Simulation summary

PBEsol predicts that YTeCl (space group P4/nmm) has a K<sub>0</sub> of 70 GPa.
r2SCAN gives Ag1 F2 H1 (space group P6<sub>3</sub>/mmc) (+1.5% shear deformation between [1-100] and [0001]) an average nearest-neighbor distance ⟨d<sub>NN</sub>⟩ of 1.466 angstrom, a distance from hydrogen to the closest atom in its first coordination shell of 1.135 angstrom and a maximum first-shell bond length around hydrogen of 1.135 angstrom.
r2SCAN predicts that Cd1 Ge2 Mg1 P4 (space group I-4) has a mean atomic volume of 22 Å³/atom.
r2SCAN gives Hg2 S2 Te3 Zn3 (space group Imm2) an E<sub>f</sub> of -0.5 eV atom⁻¹.
TPSS predicts that cubic TiC has a mean atomic volume of 10 Å³/atom. In experiments on it, the volume is 10.13 Å³/atom (diffraction).
WC gives Mn1 Ti3 (space group Immm) a density of states within about 0.2 eV of the Fermi energy of 0.922 states/eV per atom and a mean carrier speed at the Fermi energy of 2.678 10⁵ m/s.
PBEsol gives Cd1 Mg1 S1 Se1 (space group P6<sub>3</sub>mc) a computed band gap of 1.3 eV.
PBEsol predicts that Al2 B2 Ga1 N5 (space group Imm2) has an ε(0) of 10.
AM05 predicts that CuHf3N4 (space group Pm-3m) has a computed band gap of 0.0 eV.
r2SCAN gives Br1 Ca1 Cl1 (space group P2<sub>1</sub>/m) a highest phonon frequency at q = 0 for the cell used in the calculation of 236.4 cm^-1.
PBEsol predicts that Ge2 Hf1 O8 Pb1 (space group P2/m) has a mean atomic volume of 11 Å³/atom.
r2SCAN+D3(BJ) predicts that Hf1 Pd1 Zr2 (space group P4/mmm) has a density of states within about 0.2 eV of the Fermi energy of 0.839 states/eV per atom and a mean carrier speed at the Fermi energy of 3.405 10⁵ m/s.
DD-RSH-CAM predicts that wurtzite-kesterite Cu<sub>2</sub>ZnSiS<sub>4</sub> (-1% uniaxial strain parallel to [100]) has a computed minimum direct band gap of 3.727 eV. Experimentally, unstrained Cu2ZnSiS4 (wurtz-stannite, Pmn21) has a smallest direct gap of 3.32 eV (300 K).
r2SCAN predicts that S1 Se1 Sn1 (space group P-3m1) (remark: doubtful: it includes the strain energy of another functional's geometry) has an E<sub>f</sub> of -0.5 eV atom⁻¹.
PBEsol predicts that Hf1 Li2 Zr1 (space group P4mm) has a θ<sub>D</sub> from elastic constants of 230.4 K.
WC predicts that Fe1 Ni3 Zr8 (space group P422) has a density of states within about 0.4 eV of the Fermi energy of 1.218 states/eV per atom.